Computed values

[DFT-LDA] AuCd (R-3m), in the AuAg lattice: electronic density of states near the Fermi level (within about 0.2 eV) = 0.271 states/eV per atom, average v_F = 12.40 10⁵ m/s
[r2SCAN+rVV10] LaCo2B2 (Fddd), in the YCo2B2 lattice: theoretical energy gap = 0.0 eV [observed: unstrained LaCo2B2 (I4/mmm): band gap 0 eV (metallic, no gap)]
[HSE06 hybrid DFT] Sc2ZnSnO6 (R3): theoretical energy gap = 4.9 eV
[r2SCAN+rVV10] Mg3AlB8 (P6/mmm): theoretical energy gap = 0.0 eV
[vdW-DF3-opt1] barium zinc oxide (Cmcm): cell volume per atom = 15 Å3/atom [observed: BaZnO2 (P3121): volume 17.00 Å³/atom (diffraction)]
[r2SCAN+SOC] BaAu2Ga2 (I4/mmm): electronic density of states near the Fermi level (within about 0.2 eV) = 0.531 states/eV per atom
[OFR2] Y2CuPt (Fm-3m): enthalpy of formation = -0.8 eV per atom
[SG4] MgYScIn (F-43m): wavenumber of the lowest-lying optical phonon at the Brillouin zone centre (negative if imaginary) = 141.1 cm-1
[vdW-DF-C09] LaNi2Sn (R-3m): cell volume per atom = 19 Å3/atom
[r2SCAN meta-GGA] Al2CS (I-42d): a = 5.009 Å, unit-cell edge length c = 9.676 Å, ρ = 2.682 g/cm³, ⟨d_NN⟩ = 2.059 Å
[PBE0] Si2GeSn (Fmm2), +1% [001] uniaxial strain: cell volume per atom = 25 Å3/atom
[HSE06+BSE] MgSc2SnO6 (R3), at p = 4 GPa: refractive index at 589 nm including excitonic effects = 2.100
[HSE06 hybrid DFT] AgBGeO4 (I-4): theoretical minimum direct band gap = 4.205 eV
[DFT (PBEsol)] Rb2TaSCl5 (I4mm): stiffness matrix element C33 = 18.15 GPa, stiffness matrix element C44 = 7.45 GPa, Poisson's ratio (Hill) = 0.276, longitudinal acoustic velocity (polycrystalline average) = 2.441 km s⁻¹, isotropic aggregate V_S = 1.357 km s⁻¹, Debye temperature from elastic constants = 148.5 K
[DFT (PBEsol)] Ga2In5P7 (Imm2): cell volume per atom = 24 Å3/atom
[r2SCAN meta-GGA] Ba2Ag (P-3m1): electronic density of states near the Fermi level (within about 0.2 eV) = 0.999 states/eV per atom, average v_F = 3.762 10⁵ m/s, isotropically averaged Drude plasma energy = 2.911 eV, basal-plane Drude plasma energy ħω_p = 2.801 eV, c-axis Drude plasma frequency = 3.119 eV, direction-averaged resistivity scaling figure of merit (ρ_0λ) = 24.33 10⁻¹⁶ Ω m²
[DFT (PBEsol)] B2PSb (R3m) (remark: without LO-TO splitting): highest-frequency Γ mode without LO–TO splitting = 767 cm-1
[r2SCAN+D3(BJ)] BeZn3O4 (P-4m2): cell volume per atom = 10 Å3/atom
[r2SCAN meta-GGA] In5NP4 (Imm2) (remark: without LO-TO splitting): highest-frequency Γ mode without LO–TO splitting = 506 cm-1
[DFT-LDA] Zr2TiSSe5 (Cm), at p = 2 GPa: cell volume per atom = 21 Å3/atom
[BLYP] RuCoNi2Si8 (P4/mmm): cell volume per atom = 15 Å3/atom
[r2SCAN+D3(BJ)] TaPt2Se4STe (Cm): average distance between Se and its 3 nearest neighbours = 2.562 Å, average distance between S and its 3 nearest neighbours = 2.466 Å
[DFT (PBEsol)] Rb2SBr4 (I4/mmm) (remark: doubtful): directionally averaged hole effective mass (harmonic mean) = 5.794 m_0
[HSE06 hybrid DFT] Au2AgPdIn2 (C2) (remark: doubtful: the cells may differ in a second way, such as a distortion that only some of them made, so their differences needn't come from the stated change): electronic density of states near the Fermi level (within about 0.2 eV) = 0.218 states/eV per atom
[DFT (PBEsol)] Ac2NOBr (I-4m2): cell volume per atom = 24 Å3/atom
[r2SCAN+D3(BJ)] zirconium(IV) telluride (R-3m), +1.2% [11-20] uniaxial strain: unit-cell edge length c = 20.86 Å, ρ = 5.957 g/cm³, ⟨d_NN⟩ = 2.901 Å, shortest Te–neighbor distance in the first coordination shell = 2.901 Å, maximum first-shell Te–neighbour separation r_max = 2.910 Å, strain averaged over the two transverse directions = -0.244 % [observed: unstrained ZrTe2 (P-3m1): density 6.38 g/cm³]
[DFT-LDA] VIrPb (F-43m) (remark: doubtful): directionally averaged hole effective mass (harmonic mean) = 0.934 m_0
[HSE12s] MoPt2Au (P4/mmm): Debye temperature from elastic constants = 282.8 K
[r2SCAN meta-GGA] TiMnRhGe (F-43m): ρ = 8.813 g/cm³, ⟨d_NN⟩ = 2.573 Å, a = 5.942 Å, mean distance between the germanium site and the 8 closest atoms = 2.573 Å
[DFT (PBEsol)] LaIrSiP (P4/nmm): electronic density of states near the Fermi level (within about 0.2 eV) = 0.364 states/eV per atom, Voigt–Reuss–Hill shear modulus = 66.51 GPa, Young's modulus E in the Hill approximation = 168.2 GPa, stiffness matrix element C11 = 234.1 GPa, stiffness matrix element C12 = 110.9 GPa, stiffness matrix element C13 = 49.66 GPa
[optB88-vdW] ZrScV10 (C2/m): electronic density of states near the Fermi level (within about 0.4 eV) = 1.606 states/eV per atom
[DFT (PBEsol)] LiBaAgVSe4 (I-4): wavenumber of the lowest-lying optical phonon at the Brillouin zone centre (negative if imaginary) = 37.22 cm-1